Calculated properties

Task: estimate the r2SCAN+rVV10 result for ZnBi (Pbca) (no spin).
Answer: volumetric mass density 8.62 g/cc, E_coh per atom 2.01 eV per atom and density of states at the Fermi level 0.044 per eV per atom

Task: estimate the r2SCAN+U result for Cs2BiCu3F11 (Pm, #6).
Answer: volume per atom 16.7 Å³/atom

Task: estimate the r²SCAN result for ScGe3N5 (P21/m).
Answer: volumetric mass density 4.49 g/cc, formation energy ΔEcp relative to the most competing phases 188 meV atom⁻¹ and E_coh per atom 4.82 eV per atom

Q: What does an independent-particle absorption spectrum (r2SCAN, shifted to HSE06's gap) give for Mn2SiO4 (Fddd, #70) (gap: HSE06, wavelength: 589, thickness: 500)?
A: The calculated optical absorption edge minus bandgap is 0.63 eV, the refractive index n (λ = 589 nm) is 1.88 and the optical birefringence at 589 nm is 0.029.
Experiment gives Mn2SiO4 (Pnma) a size of the birefringence of 0.0423 (at 589 nm, immersion). Experiment gives Mn2SiO4 (tephroite, Pnma) a refractive index of 1.807 (natural mineral).

Task: estimate the r2SCAN+U result for NiSiO4 (C2/m, #12).
Answer: formation enthalpy -1.90 eV per atom

Q: What does r2SCAN+rVV10 give for PdScAlTe5 (C2/m, #12)?
A: The net magnetization is 0.00 μB/atom.

Task: estimate the HSE result for YBiO4 (P2/c, #13).
Answer: calculated smallest direct gap 2.21 eV

Task: estimate the r²SCAN result for Mn2Ni3Si3 (P2_1/m, #11).
Answer: net magnetization 0.76 μB/atom

Task: estimate the r2SCAN+rVV10 result for BC2N (P-6m2).
Answer: shear modulus of elasticity 116 GPa and tensile modulus 279 GPa
In experiments on BC2N (cubic (c-BC2N)), the shear modulus is 238 GPa (polycrystal, nanostructure, nanocrystalline, Brillouin scattering).

Task: estimate the r2SCAN+U result for Ni2InAlO5 (P21) (remark: the magnetic order is undecided).
Answer: maximum on-site magnetic moment 1.72 μB, magnetization 0.12 T and E(lowest non-FM order) − E(FM) -48 meV per magnetic atom

Q: What does r2SCAN+rVV10 give for La3MoS6 (P2_1/c, #14)?
A: The formation enthalpy is -2.01 eV per atom.

Q: What does HSE give for (NH4)2Rb3Al4TaF22 (P1, #1)?
A: The formation enthalpy is -2.75 eV per atom.

Task: estimate the r²SCAN result for ZnAl2SiN4 (I-42m, #121).
Answer: calculated energy band gap 3.83 eV

Task: estimate the r²SCAN result for BaTiO (Cmcm).
Answer: formation enthalpy -1.88 eV per atom

Q: What does r2SCAN+rVV10 give for Nb2MoO7 (P1, #1)?
A: The maximum on-site magnetic moment is 0.37 μB, the magnetization is 0.01 T and the absolute DOS spin polarization at EF is 19 %.

Q: What does HSE06+D3 give for Zn3Fe2Al4Te12 (I-42m, #121)?
A: The volume per atom is 28.5 Å³/atom.